compound; symmetry; case; theory; remark; calculated band gap [eV]; measured
YPb3; Pm-3m; -; OFR2; -; 0.00; band gap 0 eV (L1_2, a metal, no gap)
Rb4NiO4; C2/m; (010) surface, 12.7 Å film; r²SCAN+rVV10; doubtful: the gap is so narrow that the bands may be crossed or inverted; 0.03; -
In2TeS4; I4/m; -; HSE06; -; 2.40; -
ordered MoS1.5Te0.5; P2/m; two-dimensional (2D) nanosheet, layer number N = 1; LDA; -; 1.50; -
BaPb3; -; film, in (0001) orientation,, roughly 14 Å in thickness, outermost Pb sites occupied by Sb; PBEsol; -; 0.00; -
(010) ScTiN surface; Pnma; thickness t = 9.4 Å; HSE06; -; 0.00; -
(11-20) Cs2Rb2HgBi2 surface; R-3m; thickness t = 12.7 Å; HSE06; -; 0.78; -
(10-10) Y4Ag2ZnAl surface; R-3m; thickness t = 4.4 Å; HSE06; -; 0.00; -
Co3Ga; I4/mmm; (100) surface, 7.2 Å film; HSE06; -; 0.00; -
PdAsN; P213; -; SCAN; doubtful: the gap is so narrow that the bands may be crossed or inverted; 0.02; -
Na2C2PN; Pmm2; -; SCAN0; -; 4.30; -
InSbS; Pm; -; HSE06+D3; -; 1.48; -
ordered Rb0.5K1.5TeBr4I2; Pm; -; MN15; -; 3.93; -
(001) ZrCuGe surface; P4/nmm; thickness t = 6.7 Å; HSE06; -; 0.00; -
strontium metatantalate (SrTa2O6); C2/m; -; revM11; -; 11.52; SrTa2O6 (phase not stated): band gap 4.4 eV (powder)
(110) Au4Sn2Bi3 surface; C2/m; thickness t = 7.9 Å; optB88-vdW; -; 0.00; -
SrS; -; (001) film, about 15 Å thick, with Pb for the outermost Sr; HSEsol; -; 1.85; -
(11-20) ordered CaAuP0.5Sb0.5 surface; P3m1; thickness t = 8.9 Å; HSE06; -; 1.21; -
Nb3Au2; -; film, in (110) orientation,, ~10 Å thick; r2SCAN; -; 0.00; -
ZrFe2OsB2; Cmmm; -; r2SCAN; -; 0.00; -
BaMn2Bi2; I4/mmm; (100) surface, 4.5 Å film; HSE06; not the ground state; 0.00; -
(100) BeHg3Te4 surface; I-42m; thickness t = 9.4 Å; HSE06; -; 1.39; -
(110) Mo5Ag surface; C2/m; thickness t = 7.7 Å; LDA; -; 0.00; -
silver aluminum disulfide (AgAlS2); R-3m; -; r2SCAN; -; 2.15; AgAlS2 (I-42d): band gap 3.13 eV (single crystal, room-temperature gap)